Simulation summary

Within EAM (force field), Co1 W7 in C2/m (remark: not the ground state) is found to have a GH of 136.3 GPa, a Hill-averaged Young's modulus of 348.8 GPa, a ν_VRH of 0.280, a longitudinal acoustic velocity (polycrystalline average) of 4.984 km/s, a polycrystalline transverse sound velocity of 2.757 km/s and a Debye temperature ΘD from the average sound velocity of 366.2 K. Within MACE-MPA-0 (machine-learned potential), HfTiC in R3m (-0.5% biaxial strain in the (0001) plane) is found to have an energy relative to the unstrained structure of 0.795 meV per atom and a mean in-plane stress σ∥ (positive = tensile) of -1.740 GPa. Within DFT-LDA, MnBr2 (manganese dibromide) in C2/m (remark: doubtful) is found to have an orientationally averaged effective hole mass (harmonic average) of 1.444 m0. Within WC, Co7 Fe8 Ni1 in P4/mmm (under biaxial strain of +1% in the (001) plane) is found to have a magnetization M of 2.24 μ_B/atom. BaSrH4 in P4/mmm was studied in GGA-PBEsol (remark: without LO-TO splitting), where its top zone-centre optical mode equals 959 cm^-1. Fe1 Ni1 in Pm-3m was studied in GGA-PBE, where its calculated density equals 8.200 g/cm³, its nearest-neighbor distance averaged over all atoms equals 2.470 Å, its unit-cell parameter a equals 2.852 Å and its avg. NN distance at the Ni site (8 neighbors) equals 2.470 Å. When Fe1 Ni1 (tetrataenite, P4/mmm) is measured, the density is 8.28 g/cm³. NdOCl (neodymium oxide chloride) in Cmme was studied in PBEsol0, where its calculated band gap equals 5.29 eV. In the lab, NdOCl (P4/nmm) shows a band gap of 4.57 eV (nanostructure). NbN in I41md (+2% biaxial strain in the (100) plane, other dimensions held) was studied in GGA-PBEsol, where its calculated band gap equals 0.22 eV. As measured, unstrained NbN (Fm-3m) has a band gap of 0 eV (a metal, no gap). Co2 Ge2 Ni1 Pt1 Si2 in P4mm was studied in GGA-PBE (remark: doubtful), where its near-Fermi-level density of states (DOS, window half-width ≈ 0.4 eV) equals 0.520 states/eV per atom. Mg3Ag2Te4 in P-43m was studied in PET-OMat-S (machine-learned potential), where its longitudinal acoustic velocity (polycrystalline average) equals 3.206 km/s, its polycrystalline transverse sound velocity equals 1.261 km/s and its Debye temperature ΘD from the average sound velocity equals 134.4 K. Within GGA-PBE, Co1 Cu1 in P-6m2 is found to have a magnetization M of 0.79 μ_B/atom. Within GGA-PBE, a two-dimensional crystal of Br1 P1 V1 (biaxially strained in plane by +2%) (remark: doubtful) is found to have a magnetization M of 0.09 μ_B/atom.